According to GGA-PBEsol, Y2AgGa (P4/mmm) (under 1.5 GPa) has a volume of 22.0 Å³/atom.

At the GGA-PBE level, rock-salt TiC (Fm-3m) (+2% biaxial strain in the (111) plane) shows a volume of 10.5 Å³/atom. In the lab, unstrained TiC (Fm-3m) shows a volume of 10.13 Å³/atom (diffraction).

At the LDA level, 1T-TaSe2 (P-3m1) (-4.5% (0001) biaxial strain) shows a volume of 19.3 Å³/atom. In experiments on unstrained TaSe2 (P63/mmc), the volume is 21.58 Å³/atom (diffraction).

According to optB86b-vdW, NbTaAl6 (P4/mmm) (at 16 GPa) has a volume of 14.3 Å³/atom.

At the PET-OMAD-S (machine-learned potential) level, cubic perovskite BaZrO3 (+1.6% [111] uniaxial strain) shows a volume of 14.7 Å³/atom. Experiment gives unstrained BaZrO3 (Pm-3m) a volume of 14.73 Å³/atom (diffraction).

According to GFN1-xTB (tight binding), ordered Sn0.5Ge0.25Si0.25 (P-4m2) (under 4.5 GPa) has a volume of 26.3 Å³/atom.

At the PBE+U level, Mg6MnCoO8 (P4/mmm) shows a volume of 9.9 Å³/atom.

At the MACE-MPA-0 (machine-learned potential) level, Na4MgAu (I422) (+3% (110) biaxial strain) shows a volume of 30.2 Å³/atom.